formula	symmetry	system	method	remark	result	lab value
Ag2V4O11	P-1	Ta substituting for V (site 2 of 2), 1 in 8	DD-r²SCANH	doubtful: the cells may differ in a second way, such as a distortion that only some of them made, so their differences needn't come from the stated change	computed largest spacing between adjacent energy levels near the Fermi level 2.952 eV; computed HOMO-LUMO energy gap ΔE_HL 2.952 eV	Ag2V4O11 (C2/m): band gap 2.1 eV (nanostructure, UV-vis absorption)
ordered RuAl0.5Ga1.5	C2	-	r²SCAN	doubtful: the gap is so narrow that the bands may be inverted	electron effective mass m* 1.95 m_e	-
thallium(I) orthoborate	P63/m	gallium substitutional on boron, 1 of 4 replaced	GW (G0W0@r²SCAN)	-	computed largest spacing between adjacent energy levels near the Fermi level 1.807 eV; computed HOMO-LUMO energy gap ΔE_HL 1.807 eV	-
NpSbTe	P4/nmm	neutral Te-on-Sb antisite, 24-atom cell, from the pure elements	LDA	doubtful: it includes the strain energy of another functional's geometry	E_f -0.2 eV	-
GeSb2Se2Te2	Cm	arsenic substitutional on tellurium (next to 3 Sb), 1 of 12 replaced	rVV10	-	energy of substitution 0.3 eV	-
Pt4Au	-	(101) film, about 10 Å thick ({531} on the underlying cubic axes), with Pd for the outermost Pt	HSE06	-	WF 4.9 eV	-
Hf3N	R-3c	zirconium substitutional on hafnium, 1 of 24 replaced	HSE06	-	D(E) averaged from about 0.4 eV below to about 0.4 eV above E_F 0.481 states/eV per atom	-
ordered In0.625Ga0.375N	Pm	sulfur substitutional on nitrogen (site 7 of 8), 1 of 16 replaced	r²SCAN	-	lattice parameter a 5.977 Å; length of lattice vector b 3.426 Å; c-axis length 11.29 Å; average distance from the impurity site to the 4 nearest atoms 2.397 Å; volume change per atom 3.882 %	-
ordered GaSe0.5S0.5	-	2D sheet	vdW-DF-cx	-	ionization energy 6.0 eV	-
zinc dioxide	Pa-3	-	PBEsol	-	heat of formation -0.8 eV/atom	formation enthalpy -300 kJ/mol, or -1.04 eV/atom
Mg5MnPt6(001) surface	Immm	6.2 Å thick	PBEsol	doubtful	D(E) averaged from about 0.2 eV below to about 0.2 eV above E_F 0.442 states/eV per atom	-
iron disilicide	P4/mmm	-	r²SCAN+rVV10	-	cell volume per atom 12 Å^3/atom	volume 12.88 Å³/atom (diffraction)
SrYCuS3	Cmcm	Cd substituting for Y, 1 in 6	LDA	doubtful: it includes the strain energy of another functional's geometry	energy of substitution 5.4 eV	-
L12 AuCu3	Pm-3m	(311) surface, 6.7 Å film	r²SCAN	-	surface energy γ 1.6 J m⁻²	-
Pd7GaAs2(100) surface	I4/mmm	7.9 Å thick	r²SCAN	-	WF 4.6 eV	-
CoNiSi	Pnma	(110) surface, 5.9 Å film	vdW-DF-cx	-	computed E_g 0.0 eV	-